First-principles data

compound & space group & case & observed & theory & remark & result \\
\hline
beta-NaFeO2-type magnesium silicon nitride & - & Sb substitutional on Si, sublattice concentration 1/8 & undoped MgSiN2 (Pna21): band gap = 5.6 eV (X-ray emission and absorption) & HSE06@PBE & - & calculated widest gap in the density of states around E$_F$ 2.618 eV; calculated gap between the highest occupied and lowest unoccupied levels 1.142 eV; M$_{tot}$ per cell 1 Bohr magnetons; maximum site-projected spin moment 0.138 Bohr magnetons \\
ordered AlP$_{0.8}$As$_{0.2}$ & No. 160 & - & - & HSE06+D3(BJ) & - & calculated widest gap in the density of states around E$_F$ 2.011 eV; calculated gap between the highest occupied and lowest unoccupied levels 2.011 eV \\
InGa$_2$AlAs$_4$ & No. 115 & Ge substitutional on In, sublattice concentration 1/4 & - & DFT (PBEsol) & - & calculated widest gap in the density of states around E$_F$ 0.246 eV; calculated gap between the highest occupied and lowest unoccupied levels 0.000 eV \\
ordered Hf$_{0.75}$Ti$_{0.25}$O$_2$ & No. 121 & neutral Hf vacancy (4-fold site), calculated in a cell of 24 atoms & - & SCAN & - & calculated widest gap in the density of states around E$_F$ 4.007 eV; calculated gap between the highest occupied and lowest unoccupied levels 0.000 eV \\
chalcopyrite AIS & - & Hg substitutional on Ag, sublattice concentration 1/8 & undoped AgInS2 (tetragonal chalcopyrite, I-42d): band gap = 1.87 eV & revTPSS & - & calculated widest gap in the density of states around E$_F$ 0.312 eV; calculated gap between the highest occupied and lowest unoccupied levels 0.000 eV \\
Hf$_2$PtNiGe$_2$ & No. 115 & - & - & DFT (r2SCAN) & - & calculated widest gap in the density of states around E$_F$ 0.354 eV; calculated gap between the highest occupied and lowest unoccupied levels 0.354 eV \\
gamma-sodium ferrite & - & neutral interstitial Li atom, calculated in a cell of 32 atoms & - & PBE0 & doubtful & calculated widest gap in the density of states around E$_F$ 1.839 eV \\
In$_4$AlGaP$_4$As$_2$ & No. 3 & - & - & HSE06@PBE & - & calculated widest gap in the density of states around E$_F$ 1.434 eV; calculated gap between the highest occupied and lowest unoccupied levels 1.434 eV \\
ordered In$_{0.5}$Al$_{0.5}$N & No. 156 & neutral In vacancy, calculated in a cell of 36 atoms & In0.5Al0.5N (alloy, wurtzite, P63mc): optical gap = 2.56 eV (film, sputtered on sapphire, degenerate n-type 10^20-10^21 cm-3, Burstein-Moss shifted) & WC & - & calculated widest gap in the density of states around E$_F$ 0.594 eV; calculated gap between the highest occupied and lowest unoccupied levels 0.063 eV \\
Ge$_2$Sb$_4$SeTe$_7$ & No. 1 & Bi substitutional on Sb (site 3 of 4), sublattice concentration 1/8 & - & r²SCAN+rVV10 & - & calculated widest gap in the density of states around E$_F$ 0.318 eV; calculated gap between the highest occupied and lowest unoccupied levels 0.318 eV \\
ordered Hf$_{0.5}$Ti$_{0.5}$O$_2$ & No. 8 & - & Hf0.5Ti0.5O2 (orthorhombic, Pbcn): optical gap = 3.42 eV (film, as deposited, indirect allowed transition, XPS Hf:Ti 0.48:0.52, optical absorption) & DFT (PBEsol) & - & calculated widest gap in the density of states around E$_F$ 3.103 eV; calculated gap between the highest occupied and lowest unoccupied levels 3.103 eV \\
In2GaAlO6 & P-6m2 & neutral In interstitial, 30-atom cell & - & DFT (PBE) & - & calculated widest gap in the density of states around E$_F$ 1.171 eV; calculated gap between the highest occupied and lowest unoccupied levels 0.000 eV \\
ordered AlP$_{0.5}$As$_{0.5}$ & No. 160 & Se substitutional on As, biaxially strained by +1.5% in the (0001) plane ({111} in cubic notation), substituted fraction 1/7 & - & PBE+D3 & - & calculated widest gap in the density of states around E$_F$ 1.570 eV; calculated gap between the highest occupied and lowest unoccupied levels 0.000 eV \\
SnGe3O8 & Immm & neutral Ge vacancy (site 2 of 2), 36-atom cell & - & hybrid DFT (HSE06) & - & calculated widest gap in the density of states around E$_F$ 0.873 eV; calculated gap between the highest occupied and lowest unoccupied levels 0.000 eV; M$_{tot}$ per cell 4 Bohr magnetons; maximum site-projected spin moment 0.622 Bohr magnetons \\
HfSSe & - & sheet & - & DFT (PBEsol) & - & calculated widest gap in the density of states around E$_F$ 0.633 eV; calculated gap between the highest occupied and lowest unoccupied levels 0.633 eV \\
InGa2Al3As2P4 & P1 & neutral In-on-Al antisite (site 3 of 3), 36-atom cell & - & hybrid DFT (HSE06) & - & calculated widest gap in the density of states around E$_F$ 2.042 eV; calculated gap between the highest occupied and lowest unoccupied levels 2.042 eV \\
paraelectric SbSI & Pnma & neutral S vacancy, 24-atom cell & undoped SbSI (paraelectric orthorhombic Pnma): band gap = 1.89 eV (single crystal, 300 K, optical absorption spectroscopy) & PBE0@PBE & - & calculated widest gap in the density of states around E$_F$ 2.727 eV; calculated gap between the highest occupied and lowest unoccupied levels 2.727 eV \\
NaInSe$_2$ & No. 166 & - & - & DFT (PBE) & - & calculated widest gap in the density of states around E$_F$ 1.097 eV; calculated gap between the highest occupied and lowest unoccupied levels 1.097 eV \\
Na$_2$PtH$_6$ & No. 225 & Li substitutional on Na, sublattice concentration 1/8 & - & DFT (PBEsol) & - & calculated widest gap in the density of states around E$_F$ 3.270 eV; calculated gap between the highest occupied and lowest unoccupied levels 3.270 eV \\
ordered Sn$_{0.25}$Si$_{0.75}$ & No. 63 & neutral Si-on-Sn antisite defect, calculated in a cell of 32 atoms & - & DFT (LDA) & - & calculated widest gap in the density of states around E$_F$ 0.303 eV; calculated gap between the highest occupied and lowest unoccupied levels 0.303 eV \\
InGa$_5$N$_6$ & No. 156 & neutral Ga vacancy (site 5 of 5), calculated in a cell of 36 atoms & - & hybrid DFT (HSE06) & doubtful & calculated widest gap in the density of states around E$_F$ 0.713 eV \\
willemite-II trisilicon tetranitride & - & - & Si3N4 (amorphous): band gap = 5.0 eV (298 K) & r²SCAN+D4 & - & calculated widest gap in the density of states around E$_F$ 4.734 eV; calculated gap between the highest occupied and lowest unoccupied levels 4.734 eV \\
Rb$_2$O$_6$IBr & No. 160 & N substitutional on O (next to 1 I), 16.7% N-doped & - & PBEsol+D3(BJ) & - & calculated widest gap in the density of states around E$_F$ 2.063 eV; calculated gap between the highest occupied and lowest unoccupied levels 0.144 eV \\
Na$_2$TaNbO$_6$ & No. 146 & Hf substitutional on Ta, sublattice concentration 1/4 & - & DFT (PBEsol) & - & calculated widest gap in the density of states around E$_F$ 4.193 eV; calculated gap between the highest occupied and lowest unoccupied levels 0.000 eV \\
rhombohedral BiFeO3 & R3c & neutral F interstitial, 30-atom cell & - & PBE0 & - & calculated widest gap in the density of states around E$_F$ 1.931 eV; calculated gap between the highest occupied and lowest unoccupied levels 1.931 eV; M$_{tot}$ per cell 1 Bohr magnetons; maximum site-projected spin moment 4.156 Bohr magnetons \\
HfSn3S8 & R-3m & neutral Sn vacancy, 24-atom cell & - & HSE06@PBE & - & calculated widest gap in the density of states around E$_F$ 1.700 eV; calculated gap between the highest occupied and lowest unoccupied levels 1.700 eV \\
B-Ta2O5 & C2/c & neutral O vacancy (site 2 of 3), 28-atom cell & undoped Ta2O5 (phase not stated): band gap = 4.0 eV (approximate) & DFT (r2SCAN) & - & calculated widest gap in the density of states around E$_F$ 2.866 eV; calculated gap between the highest occupied and lowest unoccupied levels 0.584 eV \\
ordered Si$_{0.5}$Ge$_{0.25}$Sn$_{0.25}$ & No. 115 & neutral Ge-on-Si antisite defect, calculated in a cell of 32 atoms & - & DFT (r2SCAN) & - & calculated widest gap in the density of states around E$_F$ 0.364 eV; calculated gap between the highest occupied and lowest unoccupied levels 0.364 eV \\
BiSc$_3$Se$_2$Te$_3$S & - & neutral Sc vacancy (next to 3 Se and 3 Te) in a sheet, calculated in a cell of 20 atoms & - & hybrid DFT (HSE06) & doubtful: the cell, or its vacuum, may be too small for this result & calculated widest gap in the density of states around E$_F$ 0.828 eV; M$_{tot}$ per cell 0.500 Bohr magnetons; maximum site-projected spin moment 0.093 Bohr magnetons \\
ordered MoS$_{0.5}$Se$_{1.5}$ & No. 156 & neutral S vacancy, calculated in a cell of 24 atoms & - & HSE06@PBE & - & calculated widest gap in the density of states around E$_F$ 0.494 eV; calculated gap between the highest occupied and lowest unoccupied levels 0.494 eV \\
CsIO3 & R3m & neutral O interstitial, 35-atom cell & undoped CsIO3 (R3m): band gap = 4.2 eV (powder) & hybrid DFT (HSE06) & - & calculated widest gap in the density of states around E$_F$ 3.707 eV; calculated gap between the highest occupied and lowest unoccupied levels 3.707 eV \\
HfSiC$_2$ & No. 156 & N substitutional on C (next to 4 Si), 25% N-doped & - & DFT (LDA) & - & calculated widest gap in the density of states around E$_F$ 0.507 eV; calculated gap between the highest occupied and lowest unoccupied levels 0.000 eV \\